DFT results

ordered Hg0.25Zn0.75S0.5Se0.5 (No. 25); DFT-PBEsol; cell volume per atom: 22 Å³/atom
Al4In2N5Sb (No. 156), (0001)-plane biaxial strain: -2%; r2SCAN+rVV10; mean density of states in a window of roughly ±0.4 eV centred on EF: 0.097 states/eV per atom
PbSi3C2Ge2 (Cmm2), -3% uniaxial strain along [001]; DFT-r2SCAN; mean density of states in a window of roughly ±0.2 eV centred on EF: 0.255 states/eV per atom; energy relative to the unstrained structure: 5.933 meV per atom; stress along the uniaxial loading direction (positive for tension): -3.800 GPa
Cd4Hg2SSe5 (No. 156), (11-20)-plane biaxial strain: -0.8%; PET-OMAD-S (machine-learned potential); energy relative to the unstrained structure: 0.720 meV per atom; mean in-plane normal stress in the tension-positive convention: -0.515 GPa
Mg3ZnO4 (Pm-3m); DFT-PBEsol; E − E(R-3m): -6.56 meV per atom
AlFe2Mo (No. 139); DFT-PBEsol; mean density of states in a window of roughly ±0.4 eV centred on EF: 0.712 states/eV per atom; largest atomic spin magnetic moment: 0.981 μ_B
Li2CdSiTe4 (I-4); PW91; hole effective mass (harmonic mean over directions): 0.432 m0
tin dioxide (No. 15); rigid-ion Morse (force field); cell volume per atom: 17 Å³/atom; vs measured: SnO2 (P42/mnm): volume = 11.91 Å³/atom (diffraction)
TaNbP8 (P4/mmm); DFT (LDA) (remark: doubtful: it includes the strain energy of another functional's geometry); ΔHf: -0.3 eV/atom
PdPtSi2 (No. 11), -1.5% axial strain along [100] at fixed cross-section; DFT-PBE; mean density of states in a window of roughly ±0.2 eV centred on EF: 0.233 states/eV per atom
ordered AlSe0.5S0.5 (No. 156), 33% unlike-species pairs, P3m1 ordering; DFT (LDA) (remark: doubtful: it includes the strain energy of another functional's geometry); total energy with respect to the P-6m2 configuration with 33% unlike-atom pairs: 0.168 meV per atom
Ba2O6RuSn (No. 123); DFT-PBEsol; magnetic moment per atom: 0.2 Bohr magnetons per atom
ordered W0.5Mo0.5SeTe, two-dimensional structure; HSE03; calculated Eg^dir: 0.616 eV
HfNiPd2Si4 (No. 6); PET-OMat-S (machine-learned potential) (remark: without LO-TO splitting); maximum zone-center phonon frequency (no LO-TO splitting): 367 cm-1
MoP (P-6m2), -3% uniaxial strain along [11-20]; DFT-PBEsol; c-axis lattice parameter: 3.193 angstrom; mass density: 7.575 g cm⁻³; mean distance to the closest neighbouring atom: 2.425 angstrom; minimum first-shell distance around P: 2.425 angstrom; distance from phosphorus to the furthest atom in its first coordination sphere: 2.441 angstrom; average transverse strain: 0.752 %; vs measured: unstrained MoP (P-6m2): density = 7.2 g/cm³ (X-ray); unstrained MoP (WC type, P-6m2): a = 3.23, c = 3.2 Å
AlB2-type tungsten diboride; PET-OMat-S (machine-learned potential); lowest zone-centre optic mode frequency (negative when imaginary): 224.6 cm-1